We ran HSE06 on the (11-20) facet of MgCo4Ga3 (R-3m, No. 166) (film 4.0 angstroms in thickness) (remark: doubtful: it includes the strain energy of another functional's geometry) and found that its surface energy is 0.7 J/m2.
We ran PBEsol on LaRhGa (P-62m, No. 189) and found that its formation energy is -0.8 eV/atom.
When Fe2GeO5 (Cmcm, No. 63) is calculated with HSE12, the net magnetic moment is 1.2 μB/atom.
We ran PBEsol on Cd4HgS3Te2 (Cm, No. 8) and found that its shear modulus (Hill average) is 15.75 GPa, its Young's modulus (Hill average) is 42.87 GPa, its Poisson's ratio (Hill average) is 0.361, its longitudinal speed of sound in a polycrystal is 3.498 km/s, its transverse speed of sound in a polycrystal is 1.633 km/s and its elastic Debye temperature is 179.9 K.
We ran r2SCAN+D3(BJ) on a neutral Ta-on-Mo antisite in VMo2TaS8 (Imm2, No. 44) (24-atom supercell, elemental reference states) and found that its formation energy is -0.7 eV.
We ran PET-OMat-S+D3(BJ) (machine-learned potential) on BiAs3Te3 (Cm, No. 8) and found that its energy of mixing from Bi4Te3 and As4Te3 in the R-3m structure is 24.74 meV/atom.
When substitutional Mg on the Sn site in PtCuZn3Sn2 (P63/mmc, No. 194) (sublattice concentration 1/12) is calculated with LDA (remark: doubtful: it includes the strain energy of another functional's geometry), the substitution energy is -0.6 eV.
We ran r2SCAN+SOC on a neutral C vacancy (site 2 of 6) in Ta3NbTi2C6 (P3m1) (48-atom cell) and found that its density of states within about 0.4 eV of the Fermi level is 0.306 states/eV per atom.
When Mo2STe3 (C2/m, No. 12) is calculated with GW (G0W0 from PBEsol), the calculated band gap is 0.8 eV.
When the (110) facet of Sn2GeSi (I-42d, No. 122) (H-passivated thin film, t = 4.3 Å) is calculated with PBEsol+D3(BJ), the electron affinity is 3.2 eV.
We ran r2SCAN on Ir3Co5 (I-4m2, No. 119) and found that its volume is 12 Å³/atom.
When CsKMoOF5 (Imm2, No. 44) is calculated with HSE06, the density is 3.372 g/cm³, the mean distance to the nearest neighbour is 2.131 Å, the lattice constant a is 6.376 Å, the lattice constant b is 6.322 Å, the lattice constant c is 9.258 Å and the mean distance from Cs to its 12 nearest neighbours is 3.232 Å.
We ran PBEsol on SnSeO5 (C2/c, No. 15) and found that its onset of strong absorption (10 per μm) is 3.323 eV, its reflectance at 589 nm is 13.62 %, its refractive index at 589 nm is 2.169, its extinction coefficient at 589 nm is 0.009, its refractive index at 193 nm is 1.911 and its extinction coefficient at 193 nm is 0.604.
We ran optB88-vdW on the (100) facet of K2CdCl4 (C2/m, No. 12) (film 5.7 angstroms in thickness) (remark: doubtful: it includes the strain energy of another functional's geometry) and found that its surface energy is 0.3 J/m2.
When a neutral Sn-on-Se antisite (site 2 of 3) in Pb3SnSe4 (Pmn21, No. 31) (32-atom supercell, elemental reference states) is calculated with PBEsol (remark: doubtful), the formation energy is 2.0 eV.
We ran HSE06 on the (010) facet of BeHgS2 (Pmn21, No. 31) (film 15.3 angstroms in thickness) and found that its electron affinity is 3.8 eV.
When the (11-20) facet of Bi2SbTe (R-3m, No. 166) (film 6.9 angstroms in thickness) is calculated with PBEsol, the mean distance to the nearest neighbour is 3.099 Å, the distance between the film's outermost nuclei is 4.468 Å and the shortest distance between two atoms is 3.080 Å.
When Mn4LiCo7Si4 (Amm2, No. 38) (intermediate pair) is calculated with HSEsol, the density of states within about 0.4 eV of the Fermi level is 0.219 states/eV per atom, the spin polarisation near the Fermi level is 29.12 %, the net spin moment of the cell is 43.94 μB and the largest spin moment on one atom is 3.680 μB.
We ran LDA on a neutral Ni vacancy in CaF2-type NiSi2 (24-site supercell, μ_Si at the Si-rich limit) (remark: doubtful: it includes the strain energy of another functional's geometry) and found that its formation energy is 1.2 eV.
When the (100) facet of Ga2AlN2As (Imm2, No. 44) (film 3.4 angstroms in thickness) is calculated with HSE06, the ionization energy is 4.4 eV.
When the (110) surface of Ir5CuAl4 (P4/mmm) (4.2 Å film) is calculated with SevenNet-0 (machine-learned potential), the surface energy is 1.6 J/m2.
When substitutional Se on the At site in Ca2AgO6At (R3, No. 146) (sublattice concentration 1/4) is calculated with PBEsol, the substitution energy is -0.7 eV.
We ran r2SCAN on a neutral Au interstitial in Mg3Au12In (P4/mmm, No. 123) (simulation box of 32 atoms) and found that its density of states within about 0.4 eV of the Fermi level is 0.280 states/eV per atom.
When Br substituting for S (site 2 of 3) in SnGeS3 (P21/c) (1 in 24) is calculated with HISS, the calculated widest gap near the Fermi level is 1.340 eV, the calculated gap between filled and empty levels is 1.340 eV, the net spin moment of the cell is 1 μB and the largest spin moment on one atom is 0.187 μB. Experimentally, undoped SnGeS3 (P21/c) has a band gap of 2.23 eV.